First-principles data

PBE gives hcp zinc an average volume per atom of 15 Å3/atom. In the lab, Zn (P63/mmc) shows a volume of 15.21 Å³/atom (diffraction). PET-OMAD-S (machine-learned potential) gives TiSiC2 (space group P3m1) an average volume per atom of 12 Å3/atom.